Mn₂PBr (R3m) by DFT (LDA) (remark: doubtful) -> electronic density of states near the Fermi level (within about 0.2 eV) 0.655 states/eV per atom, near-EF spin polarization -2.88 %
MgNiS2 (Fd-3m) by DFT (LDA) -> electronic density of states near the Fermi level (within about 0.4 eV) 0.719 states/eV per atom, near-EF spin polarization 2.02 %, max. atomic spin moment ms 0.499 μ_B
Sr₂HgCrS₄ (P4/mmm), under +4.5% shear between [001] and [100] by DFT-PBE -> max. atomic spin moment ms 3.664 μ_B
Hf₂WC₃ (I4/mmm) by DFT (LDA) -> computed energy band gap 0.00 eV
NdSe (Fm3̄m), constrained to the NdTe lattice by PBE+U -> total magnetic moment per atom 2.00 μ_B/atom
Ag₂CdPb (Pmm2) by r2SCAN+D3(BJ) -> computed energy band gap 0.00 eV
Ru₂Ni (P3̄m1) by DFT-PBE -> C13 120.3 GPa, C33 490.4 GPa, C44 106.7 GPa, ħω_p (directional average) 7.249 eV, intraband plasma frequency ωp (E ∥ ab) 7.791 eV, ρ × λ (directional average) 4.450 10⁻¹⁶ Ω m²
GaAl₂As₃ (P3m1), uniaxial [11̄00] strain of +1.6%, laterally clamped by DFT (LDA) -> electron effective mass m* 0.07 m₀
HfZrSi2Se8 (I-4m2) by DFT-PBE -> cell volume per atom 25.2 A^3/atom
MoWO₅ (I4mm), under 10 GPa pressure by DFT-PBE -> electronic density of states near the Fermi level (within about 0.2 eV) 0.398 states/eV per atom
Sn₂Ge₂SeTe₃ (Pm) by GW (G0W0@PBE) -> computed Eg (direct) 0.605 eV
W2MoSi6 (Fmmm), -0.75% uniaxial strain along [001] by DFT-PBEsol -> lattice constant a 4.530 Å, lattice constant b 7.829 Å, c-axis lattice parameter 13.48 Å, density 8.783 g/cm3, average nearest-neighbor distance ⟨dNN⟩ 2.589 Å, shortest Mo–neighbor distance in the first coordination shell 2.590 Å
Pb₈SSe₄Te₃ (Pm) by r2SCAN+rVV10 -> cell volume per atom 30.9 A^3/atom
IrPtSi₂ (P2₁/m), biaxially strained by +1.5% in the (010) plane by DFT-PBEsol -> maximum first-shell bond length around platinum 3.024 Å, perpendicular strain ε⊥ along the (010) normal -1.442 %
HfMoCN (R3m) by DFT-PBE -> cell volume per atom 11.2 A^3/atom
Ce₂SnS₅ (Pbam), (100) biaxial strain, ε∥ = +1%, ε⊥ = 0 by DFT (LDA) -> max. atomic spin moment ms 0.626 μ_B, E_strained − E_unstrained 2.233 meV per atom, mean in-plane normal stress in the tension-positive convention 1.966 GPa [measured: unstrained Ce2SnS5 (Pbam): ordered moment = 1.15 μB (for Ce, in the basal plane, 1.8 K, SQUID magnetometry)]